InC3O6H3 (R3m)
functional: HLE16
computed smallest direct gap: 3.872 eV

rhombohedral Ba3Lu4O9 (No. 146), uniaxial [1-100] strain of +1.5%
functional: DFT (r2SCAN)
computed smallest direct gap: 3.928 eV
experiment: unstrained Ba3Lu4O9 (R3): band gap 5.64 eV (powder, diffuse reflectance)